Compound, Symmetry, Functional, Remark, E_f [eV per atom], experiment
ordered Sn0.5Ge0.5SSe, P2/m, rev-vdW-DF2, -, -0.28, -
Ga2NiRu, P4/mmm, DFT-LDA, -, -0.40, -
Pd2Pt4Si3, Amm2, GGA-PBE, -, -0.63, -
ordered Ge0.875Si0.125, P3m1, DFT-LDA, -, 0.01, -
PtCu3, P2/m, optB88-vdW, doubtful: it includes the strain energy of another functional's geometry, -0.06, "PtCu3 (Pm-3m): formation enthalpy -43.19 kJ/mol (powder, direct synthesis calorimetry)"
Ge2SbInSe5, P3m1, rVV10, -, -0.31, -
Sn2Ru2Th, I4/mmm, GGA-PBEsol, -, -0.30, -
tungsten diarsenide (WAs2), I4/mmm, rev-vdW-DF2, -, 0.27, -